Nb2Mo3N5 (P-6m2, hexagonal), fixed W2Mo3N5 cell / TM / calculated band gap: 0.00 eV
2H-tin disulfide, uniaxially strained by -1% along [1-100] / DD-PBE0 / calculated band gap: 2.19 eV [lab value: unstrained SnS2 (2H, P-3m1): band gap = 2.2 eV (indirect)]
rock-salt strontium oxide (Fm-3m, cubic) / rev-vdW-DF2 / calculated band gap: 3.37 eV [lab value: band gap = 5.7 eV]
MgCd2ZnSe4 (Pm, monoclinic), pressurized to 1 GPa / hybrid DFT (HSE06) / calculated band gap: 2.14 eV
BeOsGe (I4mm), on the lattice of BeOsSi / MN12-SX / calculated band gap: 0.84 eV
CsKAgSb (P2_1/m, monoclinic), -3.6% (001) biaxial strain, out-of-plane dimension fixed / BEEF-vdW / calculated band gap: 1.17 eV
2H-aluminum phosphide / AK13 / calculated band gap: 3.16 eV [lab value: AlP (F-43m): band gap = 2.42 eV (298 K)]
LaHCl2 (P6_3/mmc, hexagonal) / TM / calculated band gap: 4.29 eV
InAl4Sb5 (I-4) / hybrid DFT (HSE06) / calculated band gap: 1.71 eV
Ca2PdH4 (I4/mmm, tetragonal) / hybrid DFT (HSE06) / calculated band gap: 0.63 eV
TiCoPtAl (F222) / HISS / calculated band gap: 0.00 eV
LaScNi4In2 (P-6m2, hexagonal) / DFT (r2SCAN) / calculated band gap: 0.00 eV
ZnAg3Zr4Bi4 (I4mm), on the lattice of Mg3ZnZr4Bi4 / hybrid DFT (HSE06) / calculated band gap: 0.00 eV
nickel(II) sulfide (Fm-3m, cubic) / LDA (VWN) / calculated band gap: 0.00 eV [lab value: NiS (hexagonal NiAs-type, low-temperature phase, P63/mmc): band gap = 0.15 eV (single crystal, optical reflectivity)]
chalcopyrite AgAlS2 (I-42d), at 1 GPa / hybrid DFT (HSE06) / calculated band gap: 2.90 eV [lab value: AgAlS2 (chalcopyrite, I-42d) at ambient pressure: band gap = 3.13 eV]
NbV3Ni8 (Immm, orthorhombic) / hybrid DFT (HSE06) / calculated band gap: 0.00 eV
YCoGa2 (Cmcm, orthorhombic) / DFT (r2SCAN) / calculated band gap: 0.00 eV
Pb2TeBr2 (R-3m), on the lattice of Pb2SeBr2 / rVV10 / calculated band gap: 1.55 eV
Ga4BNP4 (Cm, monoclinic) / hybrid DFT (HSE06) / calculated band gap: 1.16 eV
1T-tin diselenide / r2SCAN+D3(BJ)-ATM / calculated band gap: 0.96 eV [lab value: band gap = 1.03 eV (n-type)]
HgZn2Te3 (C2, monoclinic) / DFT (LDA) / calculated band gap: 0.27 eV
InGaAl2P4 (Cm, monoclinic), under biaxial strain of -3% in the (001) plane / PBE0 / calculated band gap: 2.56 eV
Sc2CaSnO6 (R3, rhombohedral) / DD-r2SCANH / calculated band gap: 6.46 eV
Zr4InB2Se (P-6m2, hexagonal), fixed Zr4InC2Se cell / WC / calculated band gap: 0.00 eV
GaAlNP (R3m, rhombohedral), +1% (0001) biaxial strain, out-of-plane dimension fixed / hybrid DFT (HSE06) / calculated band gap: 0.00 eV
Sr2Sc2InGa (Imma, orthorhombic) / DFT (r2SCAN) (remark: doubtful: the gap is so narrow that the bands may be crossed or inverted) / calculated band gap: 0.03 eV
In7As2Sb5 (R3m, rhombohedral), +1.5% [11-20] uniaxial strain, lateral dimensions fixed / optPBE-vdW / calculated band gap: 0.00 eV
LaTiPt2Al (I-4m2, tetragonal), fixed SrTiPt2Al cell / DFT (PBEsol) / calculated band gap: 0.00 eV
HfZr2GeO8 (Cmm2, orthorhombic) / hybrid DFT (HSE06) / calculated band gap: 4.08 eV
AuCoPd2As2 (P-4m2, tetragonal) / r2SCAN+rVV10 / calculated band gap: 0.00 eV
BaSrAg4Ge2Si2 (Amm2, orthorhombic) / r2SCAN+rVV10 / calculated band gap: 0.00 eV
monoclinic silver carbonate, pressurized to 10 GPa / CAM-B3LYP / calculated band gap: 5.34 eV [lab value: Ag2CO3 (P21/m): optical gap = 2.36 eV (from a Tauc plot for an indirect gap, at an unstated temperature, by diffuse reflectance, on a powder)]